## Sc4PdCu2Ga (space group R-3m, no. 166), biaxially strained by +1% in the (11-20) plane, cell otherwise fixed
PBEsol results
calculated band gap: 0.0 eV

## Ti3MoRu3Co (space group P4mm), +2% biaxial strain in the (100) plane
PBEsol results
calculated band gap: 0.0 eV

## orthorhombic CsPbBr3
DD-r²SCANH results
calculated band gap: 4.7 eV

## FeBr3 (space group R-3, no. 148), under an applied pressure of 2 GPa
HSE06 results
calculated band gap: 2.3 eV

## Nb2Ru (space group P-3m1, no. 164)
WC results
calculated band gap: 0.0 eV

## Sr2CaSe3 (space group Cmcm, no. 63), +3.38% [001]/[010] shear strain
TASK results
calculated band gap: 3.2 eV

## MgY2Ag (space group Ima2, no. 46)
r²SCAN results
calculated band gap: 0.0 eV

## Li2Ga2Se3S (space group Fmm2)
HSE06 results
calculated band gap: 2.8 eV

## SrIrNiBiSb (space group P4/nmm, no. 129)
LDA (VWN) results
calculated band gap: 0.0 eV

## Ge5Si10C (space group P3m1, no. 156), biaxially strained by +2% in the (0001) plane, cell otherwise fixed
GFN1-xTB (tight binding) results
calculated band gap: 0.0 eV

## CaIrO3 (space group P6322), +1.5% biaxial strain in the (0001) plane, other dimensions held
LDA results
calculated band gap: 0.0 eV
experimental value: unstrained CaIrO3 (post-perovskite, Cmcm): band gap = 0.34 eV (resistivity)

## FeNi2 (space group P-3m1)
PBEsol results
calculated band gap: 0.0 eV

## TiPtO4 (space group P2/m, no. 10)
HSE06 results
remark: doubtful
calculated band gap: 1.3 eV

## PbMoF6 (space group P312), +3% uniaxial strain along [0001], other dimensions held
HSE06 results
calculated band gap: 2.1 eV

## C3H6N8O (space group P21/c, no. 14), under an applied pressure of 2 GPa
r²SCANh results
calculated band gap: 4.0 eV

## TlGeTe3 (space group P21/m)
HSE06 results
calculated band gap: 0.0 eV

## Zr4TaC4 (space group I4/m)
HSE06 results
calculated band gap: 0.0 eV

## AgCd2GaS4 (space group Pm)
LDA results
calculated band gap: 0.0 eV
experimental value: AgCd2GaS4 (Pmn21): band gap = 2.28 eV (single crystal, 297 K, optical absorption edge)

## Hg3S2Se (space group P63mc, no. 186), biaxially strained by +3% in the (0001) plane, cell otherwise fixed
B1WC results
calculated band gap: 0.0 eV

## MgLaYO4 (space group Aem2, no. 39)
PBE0@PBE results
calculated band gap: 6.5 eV

## Mn3Si2Te6 (space group P-31c), at 3 GPa
HSE06 results
remark: not the ground state
calculated band gap: 0.0 eV

## Ga3PAs2 (space group C2/m, no. 12), C2/m ordering, 56% unlike pairs
HISS results
calculated band gap: 0.0 eV

## Ag3P11 (space group Cm, no. 8), (001)-plane biaxial strain: -3%
mTASK results
calculated band gap: 1.2 eV

## KErS2 (space group P63/mmc)
PBEsol results
remark: doubtful
calculated band gap: 0.2 eV

## Y2BiS2 (space group I4/mmm, no. 139)
HSE06 results
calculated band gap: 0.0 eV

## MgZnSeTe (space group Cc)
PBEsol results
calculated band gap: 1.7 eV

## Sc2FeVO6 (space group R3, no. 146)
HSE06 results
remark: doubtful
calculated band gap: 2.1 eV

## PuSe2 (space group P4/nmm), +0.5% biaxial strain in the (001) plane
optB86b-vdW results
calculated band gap: 0.0 eV

## Nb2CoAl4 (space group Cm, no. 8), spin-unpolarized
HSE06 results
calculated band gap: 0.0 eV

## Ni2CoCuSn4 (space group P-3m1, no. 164), in the unit cell of Ni2AuCuSn4
HSE06 results
calculated band gap: 0.0 eV

## C6H6N2O4S (space group Cc), at 3 GPa
LDA results
calculated band gap: 2.4 eV

## C6H3F3 (space group C2/c), at 1.5 GPa
HSE06+D3(BJ) results
calculated band gap: 5.5 eV